{"compound": "monoclinic C5H12N2S", "space_group": "P21/c", "system": "at a pressure of 0.5 GPa", "method": "HSE06+D3(BJ)", "remark": "doubtful: the cell isn't fully relaxed", "mean atomic volume [Å^3/atom]": 8.5, "measured": "C5H12N2S (P21/c) at ambient pressure: volume = 9.82 Å³/atom (293 K, diffraction)"}
{"compound": "rhombohedral Hf2Nb2WC5", "space_group": "R3m", "system": "ε_biax = +0.8% in the (0001) plane", "method": "r2SCAN", "mean atomic volume [Å^3/atom]": 11.6}
{"compound": "orthorhombic ordered Hf0.25Ti0.75O2", "space_group": "Immm", "system": "+1.6% [100] uniaxial strain", "method": "PET-MAD-S 1.6 (machine-learned potential)", "mean atomic volume [Å^3/atom]": 11.0}
{"compound": "tetragonal AuAl8", "space_group": "I4/mmm", "system": "ε_biax = +1.5% in the (100) plane", "method": "AM05", "mean atomic volume [Å^3/atom]": 16.3}